Simulation summary

r2SCAN+rVV10 predicts that tetragonal MnBaAsF in P4/nmm, No. 129 has a formation energy of -2.2 eV atom⁻¹. HSEsol gives CaAg4SnTe4 in P2/m a formation energy of -0.5 eV atom⁻¹. r2SCAN+U gives Fe3V5O12 in P1 a formation energy of -2.2 eV atom⁻¹. DFT-r2SCAN predicts that rhombohedral Bi<sub>2</sub>PbMg<sub>5</sub> in R3m, No. 160 has a formation energy of -0.2 eV atom⁻¹. HSEsol predicts that hexagonal Be<sub>7</sub>Se<sub>4</sub>S<sub>3</sub> in P6<sub>3</sub>, No. 173 has a formation energy of -1.1 eV atom⁻¹. DFT-r2SCAN predicts that tetragonal ordered Ta<sub>0.5</sub>Nb<sub>2.5</sub>Si<sub>2</sub> in P4/m, No. 83 has a formation energy of -0.7 eV atom⁻¹. DFT-r2SCAN predicts that tetragonal Al<sub>2</sub>OsLi<sub>3</sub> in P4/nmm, No. 129 has a formation energy of -0.3 eV atom⁻¹. DFT-r2SCAN predicts that MnB in I41/amd has a formation energy of -0.5 eV atom⁻¹. As measured, MnB (orthorhombic, Pnma) has a formation enthalpy of -75.3 kJ/mol (298.15 K). DFT-r2SCAN predicts that tetragonal VHfAs in P4/nmm, No. 129 has a formation energy of -0.9 eV atom⁻¹. optB86b-vdW predicts that tetragonal Au<sub>2</sub>PbS<sub>2</sub> in I4<sub>1</sub>/amd, No. 141 has a formation energy of -0.2 eV atom⁻¹. r2SCAN+U predicts that CoTiSb2O6 in I-42d has a formation energy of -1.9 eV atom⁻¹. r2SCAN+rVV10 gives trigonal MnNa<sub>2</sub>N<sub>2</sub> in P-3m1, No. 164 a formation energy of -0.2 eV atom⁻¹. DFT-r2SCAN predicts that tetragonal BaNa<sub>4</sub>O<sub>3</sub> in I-4m2, No. 119 has a formation energy of -1.7 eV atom⁻¹. r2SCAN+rVV10 predicts that BaZn2Ge2 in I4/mmm has a formation energy of -0.5 eV atom⁻¹. DFT-r2SCAN predicts that orthorhombic lanthanum chromium oxide has a formation energy of -3.2 eV atom⁻¹. In experiments on it, the formation enthalpy is -1536 kJ/mol, or -3.184 eV/atom (298.15 K, from solid-state cell emf measured at 875-1175 K). r2SCAN+rVV10 gives rhombohedral Re<sub>3</sub>Se<sub>2</sub>Br<sub>5</sub> in R3, No. 146 a formation energy of -0.5 eV atom⁻¹. DFT-r2SCAN gives rhombohedral TiMnCa<sub>2</sub>N<sub>4</sub> in R-3m, No. 166 a formation energy of -1.2 eV atom⁻¹. r2SCAN+D4 gives C2H6OSe in P-1 a formation energy of -0.2 eV atom⁻¹. DFT-PBE gives cubic Os<sub>4</sub>LaB<sub>4</sub> in F-43m, No. 216 a formation energy of 0.0 eV atom⁻¹. r2SCAN+U+rVV10 gives trigonal Mn<sub>2</sub>MgTeCl<sub>4</sub> in P-3m1, No. 164 a formation energy of -1.5 eV atom⁻¹. DFT-r2SCAN gives orthorhombic Pt<sub>3</sub>Ca<sub>2</sub>Si<sub>5</sub> in Ibam, No. 72 a formation energy of -0.9 eV atom⁻¹. DFT-r2SCAN gives tetragonal MgBaLi<sub>4</sub>Te<sub>4</sub> in I-4m2, No. 119 a formation energy of -1.3 eV atom⁻¹. r2SCAN+rVV10 predicts that orthorhombic Bi<sub>4</sub>Cd<sub>2</sub>Ba<sub>2</sub>Li in Cmce, No. 64 has a formation energy of -0.7 eV atom⁻¹. DFT-r2SCAN predicts that rhombohedral Mo<sub>13</sub>Ba<sub>4</sub>O<sub>14</sub>N<sub>7</sub> in R-3m, No. 166 has a formation energy of -1.7 eV atom⁻¹.